| crystal | space group | case | theory | calculated direct gap E<sub>g</sub>,dir [eV] | lab value |
|---|---|---|---|---|---|
| chalcopyrite-type BeSiP<sub>2</sub> | - | - | HSE06 | 1.888 | - |
| LiAlSi2O6 | C222 | - | r2SCAN | 5.991 | - |
| GaAuZr | F-43m, No. 216 | - | WC | 0.593 | - |
| CdMg<sub>3</sub>O<sub>4</sub> | Pmmm, No. 47 | - | DD-r2SCANH | 5.625 | - |
| BiHgRbF<sub>6</sub> | P312, No. 149 | - | HSE06 | 4.976 | - |
| Ga<sub>4</sub>Se<sub>3</sub>S | P6<sub>3</sub>mc, No. 186 | (0001) in-plane biaxial strain of +2.4% | rVV10 | 0.234 | - |
| Ga<sub>8</sub>P<sub>7</sub>As | R3m, No. 160 | using the Al<sub>8</sub>P<sub>7</sub>As cell parameters | r2SCAN | 1.676 | - |
| beta-V<sub>2</sub>O<sub>5</sub> | - | under uniaxial strain of +2.4% in the [100] direction | r2SCAN+D3(BJ) | 2.179 | unstrained V2O5 (Pmmn): smallest direct gap 2.3 eV (powder, diffuse reflectance) |
| Ga<sub>2</sub>CdTe<sub>4</sub> | P-42m, No. 111 | - | HSE06 | 1.378 | - |
| Cd<sub>3</sub>PbSe<sub>2</sub>S<sub>2</sub> | C2, No. 5 | - | MS-B86bl | 2.143 | - |
| LiSrIrH6 | F-43m | - | WC | 3.305 | - |
| Y2ScInN4 | P4mm | +1% biaxial strain in the (001) plane | HSE06 | 1.477 | - |
| MgHg2Te3 | Cmc21 | - | PBEsol | 0.313 | - |
| Zn<sub>5</sub>S<sub>2</sub>Se<sub>2</sub>Te | R3m, No. 160 | - | HSE06 | 1.289 | - |
| YRb<sub>3</sub>I<sub>6</sub> | R-3, No. 148 | - | r2SCAN+rVV10 | 3.871 | - |
| GaLiCs<sub>2</sub>Cl<sub>6</sub> | P-3m1, No. 164 | - | HSEsol | 4.811 | - |